YTaAl4 [F-43m] was studied in HISS, where its density of states within about 0.2 eV of the Fermi energy equals 0.161 states/eV per atom. Within DFT-PBEsol, Rh2Ni3 [Immm] (-1.5% biaxial strain in the (100) plane) is found to have a density of states within about 0.2 eV of the Fermi energy of 1.847 states/eV per atom, a largest atomic spin magnetic moment of 0.000 Bohr magnetons, a strain-induced change in total energy of 5.016 meV/atom and a spin polarisation of the electronic states near the Fermi level of -4.12 %. BaCu2Sb2 [P4/nmm] was studied in LDA (VWN), where its density of states within about 0.2 eV of the Fermi energy equals 0.352 states/eV per atom. Within DFT-r2SCAN, ZrMo3C2N2 [Pmmm] (on the lattice of ZrNb3C2N2) is found to have a density of states within about 0.2 eV of the Fermi energy of 0.656 states/eV per atom. Within rVV10, NiSi2 (nickel disilicide) [P4/mmm] is found to have a density of states within about 0.2 eV of the Fermi energy of 0.372 states/eV per atom and a Fermi velocity averaged over the Fermi surface of 6.581 10⁵ m/s. Li3Tl [Fm-3m] (-0.5% biaxial strain in the (111) plane) was studied in PBEsol+SOC, where its density of states within about 0.2 eV of the Fermi energy equals 0.390 states/eV per atom and its Fermi velocity averaged over the Fermi surface equals 7.944 10⁵ m/s. Within DFT (LDA), NbWTiC3 [Amm2] is found to have a density of states within about 0.2 eV of the Fermi energy of 0.664 states/eV per atom. Within optB88-vdW, Ta4W [R-3m] (on the lattice of V4W) is found to have a density of states within about 0.2 eV of the Fermi energy of 0.810 states/eV per atom. Ag4RhNi [I422] was studied in HSE12s, where its density of states within about 0.2 eV of the Fermi energy equals 0.324 states/eV per atom, its spin polarisation of the electronic states near the Fermi level equals -29.31 % and its largest atomic spin magnetic moment equals 1.521 Bohr magnetons. Within mBEEF, IrO2 (iridium(IV) oxide) [P42/mnm] (+2% uniaxial strain along [100]) is found to have a density of states within about 0.2 eV of the Fermi energy of 0.485 states/eV per atom, a strain-induced change in total energy of 1.543 meV/atom and a uniaxial tensile stress (negative in compression) of 2.566 GPa. Nb2WAl3 [R-3m] was studied in DFT-r2SCAN, where its density of states within about 0.2 eV of the Fermi energy equals 0.578 states/eV per atom, its free-carrier plasma energy averaged over all directions equals 3.852 eV, its basal-plane Drude plasma energy ħω_p equals 3.641 eV, its intraband plasma energy for polarisation parallel to the c axis equals 4.244 eV, its ρ_0λ averaged over transport directions equals 14.28 10⁻¹⁶ Ω m² and its in-plane ρ_0 × λ (⊥ c) equals 15.55 10⁻¹⁶ Ω m². HfZrTi2Si2 [Cm] was studied in vdW-DF-cx, where its density of states within about 0.2 eV of the Fermi energy equals 0.518 states/eV per atom. Within HSEsol, hexagonal iron monogermanide [P6/mmm] is found to have a density of states within about 0.2 eV of the Fermi energy of 0.316 states/eV per atom, a spin polarisation of the electronic states near the Fermi level of -10.17 % and a largest atomic spin magnetic moment of 2.812 Bohr magnetons. In experiments on FeGe (P6/mmm), the ordered moment is 1.7 μB (for Fe, roughly). Within r2SCAN-L, YRh2Sn [I4/mmm] is found to have a density of states within about 0.2 eV of the Fermi energy of 0.406 states/eV per atom and a Fermi velocity averaged over the Fermi surface of 5.373 10⁵ m/s. Within DFT-r2SCAN, La3Ni2Au [P4/mmm] (on the lattice of Y3Ni2Au) is found to have a density of states within about 0.2 eV of the Fermi energy of 0.898 states/eV per atom. SrCaAu2Zn2 [P-3m1] was studied in DFT-r2SCAN, where its density of states within about 0.2 eV of the Fermi energy equals 0.554 states/eV per atom, its free-carrier plasma energy averaged over all directions equals 5.391 eV, its basal-plane Drude plasma energy ħω_p equals 6.269 eV, its intraband plasma energy for polarisation parallel to the c axis equals 2.933 eV, its ρ_0λ averaged over transport directions equals 13.47 10⁻¹⁶ Ω m² and its in-plane ρ_0 × λ (⊥ c) equals 10.18 10⁻¹⁶ Ω m².